* V$_{2}$Cu$_{2}$MnO$_{8}$ (space group #2): PBE+U formation energy per atom -1.84 eV/atom
* ZnCoO$_{2}$ (space group #8): r2SCAN meta-GGA max. atomic spin moment m$_{s}$ 2.512 Bohr magnetons
* BaNiSnTe4 (space group I-4): PET-MAD-S 1.6 (machine-learned potential) V/N 31.4 Å^3/atom
* PdS2 (space group P-3m1): DFT-LDA V/N 16.0 Å^3/atom [lab value: PdS2 (Pbca): volume = 18.99 Å³/atom (diffraction)]
* ordered PbSe$_{0.25}$Te$_{0.75}$ (space group #123): DFT (PBE) elastic stiffness c44 15.33 GPa, Poisson's ratio from the Hill-averaged bulk and shear moduli 0.242, polycrystalline longitudinal sound velocity 3.111 km s⁻¹, transverse elastic wave velocity in the polycrystal 1.816 km s⁻¹, θ$_{D}$ from the mean sound velocity 184.3 K
* RuFe2Pt (space group P4/mmm): PET-OMat-S (machine-learned potential) V/N 13.2 Å^3/atom
* hcp Pd (space group P63/mmc), +2.25% shear strain between [1-100] and [0001]: CHGNet 0.3.0 (machine-learned potential) (remark: without LO-TO splitting) maximum zone-center phonon frequency (no LO-TO splitting) 173 1/cm
* cubic perovskite barium zirconium oxide, +2% biaxial strain in the (110) plane: DFT (PBE) V/N 15.7 Å^3/atom [lab value: unstrained BaZrO3 (Pm-3m): volume = 14.73 Å³/atom (diffraction)]
* Sn$_{3}$VS$_{8}$ (space group #10), -0.8% uniaxial strain along [010]: r2SCAN meta-GGA mean density of states in a window of roughly ±0.4 eV centred on E$_{F}$ 0.261 states/eV per atom, degree of spin polarisation around E$_{F}$ 66.06 %, max. atomic spin moment m$_{s}$ 1.146 Bohr magnetons
* GaInNSb (space group #160): MACE-MPA-0 (machine-learned potential) V/N 22.2 Å^3/atom
* magnesium germanium diarsenide (space group #122): r2SCAN meta-GGA calculated electronic band gap 1.19 eV
* Nb$_{2}$TeC (space group #44): DFT (PBE) D(E$_{F}$) 0.332 states/eV per atom, average Fermi velocity 4.336 10⁵ m/s
* zinc-blende Si$_{0.5}$Ge$_{0.5}$, +1.6% biaxial strain in the (001) plane: DFT-LDA V/N 21.2 Å^3/atom
* TaZrSiGe (space group #47), on the lattice of TiTaSiGe: DFT (PBE) mean density of states in a window of roughly ±0.2 eV centred on E$_{F}$ 0.420 states/eV per atom
* CdZn3O4 (space group P3m1), +1.5% uniaxial strain along [0001]: LDA (VWN) (remark: doubtful: the gap is so narrow that the bands may be crossed or inverted) calculated electronic band gap 0.12 eV [lab value: CdZn3O4 (alloy, P63mc): band gap = 2.46 eV (film, near-band-edge luminescence)]
* rock-salt potassium fluoride: r²SCAN+D4 calculated electronic band gap 6.96 eV [lab value: band gap = 11.0 eV (rock-salt, approximate)]